When W0.75Mo0.25S2 (alloy, P63/mmc) is measured, the band gap is 2.27 eV (1 layer, 300 K, scanning tunnelling spectroscopy). When a neutral molybdenum antisite on the tungsten site (Mo_W) (site 2 of 2) in ordered W0.75Mo0.25S2 (space group P-6m2) (48-atom host supercell) is calculated with optB88-vdW, the theoretical largest spacing between adjacent energy levels near the Fermi level is 0.861 eV and the theoretical ε(lowest unoccupied) − ε(highest occupied) is 0.861 eV. When a sheet of BiSbTe3 (space group P21/m) (2 layers) is calculated with LDA, the electron affinity is 4.68 eV. We ran r2SCAN on the HfNb2TiC4 (010) surface (space group C2/m) (film 4.7 angstroms in thickness) and found that its WF is 3.80 eV. When a neutral As vacancy (site 2 of 3) in Al2AsP (space group P3m1) (48-atom cell) is calculated with PBEsol+D3(BJ) (remark: doubtful: the moment doesn't fit the electron count, so bands are partly filled on this k-mesh), the total magnetization of the cell is 0.771 μB and the maximum site-projected spin moment is 0.050 μB.